Simulation summary

According to HSE, rock-salt LaP has a calculated smallest direct gap of 0.50 eV.
According to PBE0, Tl2Hg3Te4 (C2/c) (on the r2SCAN+rVV10 structure) has a calculated smallest direct gap of 1.91 eV. When Tl2Hg3Te4 (C2/c) is measured, the optical gap is 0.9 eV (at an unstated temperature).
According to B3LYP, Mn4Nb2O9 (P-3c1) has a calculated smallest direct gap of 3.85 eV.
At the DD-RSH-CAM with spin-orbit coupling level, defect chalcopyrite ZnIn2Te4 (geometry from r2SCAN plus rVV10 nonlocal correlation) shows a calculated smallest direct gap of 1.67 eV. Measurements on it find a smallest direct gap of 1.87 eV (reflectivity).
According to optB86b-vdW, TaCl5 (C2/m) has a calculated smallest direct gap of 2.69 eV.
At the r2SCANh level, ilmenite NiTiO3 (after r2SCAN+U structural relaxation) shows a calculated smallest direct gap of 3.80 eV.
At the DD-r2SCANH level, Ba3Ho2P4S16 (Pbcn) (on the r2SCAN structure) (remark: 4f levels left out) shows a calculated smallest direct gap of 4.11 eV.
At the HISS level, huntite-type GdFe3(BO3)4 (after r2SCAN+U structural relaxation) shows a calculated smallest direct gap of 4.79 eV.